formula  symmetry  system  measured  functional  remark  theoretical energy gap [eV]
rhombohedral GeBi2Te4  R-3m, #166  2D sheet, 1 layer  bulk GeBi2Te4 (R-3m): band gap 0.18 eV  HSEsol  -  1.3
NiAl  -  (11-20) film, about 8 Å thick ({110} on the underlying cubic axes), with In for the outermost Al  -  DFT (r2SCAN)  -  0.0
orthorhombic strontium bromide(100) surface  Pnma, #62  5.8 Å film  -  DFT (PBE)  -  4.6
cubic copper disulfide(001) surface  Pa-3, #205  5.7 Å film  bulk CuS2 (pyrite, Pa-3): band gap 0 eV (a metal, no gap)  DFT (r2SCAN)  -  0.0
B2 AlRu  Pm-3m  (110) surface, 4.2 Å film  bulk AlRu (Pm-3m): band gap 0 eV (metallic, no gap)  DFT (r2SCAN)  -  0.0
monoclinic Mg2Be4P3N(010) surface  Cm, #8  7.0 Å film  -  HSE06@PBE  -  2.1
orthorhombic HfIr3Co2RhAs4  Amm2, #38  -  -  DFT (PBE)  -  0.0
KYF2I2  R3m  sheet, 3 layers  -  hybrid DFT (HSE06)  -  0.0
trigonal Al3NPAs(11-20) surface  P3m1, #156  3.7 Å film  -  HSEsol  -  2.4
ScTaO4  I-4m2  -  -  PBE0  -  5.0
ZrSnGeSi3N8  Pm  -  -  HSE06@PBE  -  3.1
CoNiAl2  Pmc21  -  -  DFT (r2SCAN)  -  0.0
β-thorium tetrachloride(110) surface  -  17.9 Å film  -  HSEsol  doubtful: the k-points may have missed a band edge, or a crossing of bands  5.2
hexagonal BaSn3(0001) surface  P63/mmc, #194  8.1 Å film  bulk BaSn3 (P63/mmc): band gap 0 eV (metallic, no gap)  PBE+D3(BJ)  -  0.0
tetragonal AuNiSn(001) surface  I4/mmm, #139  6.3 Å film  -  DFT (r2SCAN)  -  0.0
AlN  F-43m  -  band gap 5.4 eV (zincblende, indirect)  GW (G0W0@PBE)  -  4.8
In2S3  R-3c  -  In2S3 (beta, tetragonal, I41/amd): band gap 2.0 eV (single crystal, optical absorption)  PBE0@PBE  -  1.7
FeSi-type RuSi  P213  -  band gap 0.26 eV (electrical transport)  hybrid DFT (HSE06)  doubtful: the step to a band edge, which was taken from another method's bands, may not hold here  0.6
beta-silicon nitride  -  -  Si3N4 (amorphous): band gap 5.0 eV (approximate value)  rev-vdW-DF2  -  4.2
tin  -  (111)-oriented film, about 8 Å thick, with Ag for the outermost Sn  -  hybrid DFT (HSE06)  -  0.0
cubic ScPdZnAl(110) surface  F-43m, #216  11.3 Å film  -  DFT (PBE)  -  0.0
monoclinic W2ReS6  Cm, #8  2D sheet, 2 layers  -  optB88-vdW  -  0.0
tetragonal ordered Mg0.5Cd0.5S(110) surface  P4/mmm, #123  8.0 Å film  -  DFT (PBEsol)  doubtful: the gap is so narrow that the bands may be crossed or inverted  0.0
monoclinic lutetium tantalate  P2/c, #13  -  -  DFT (PBE)  -  4.5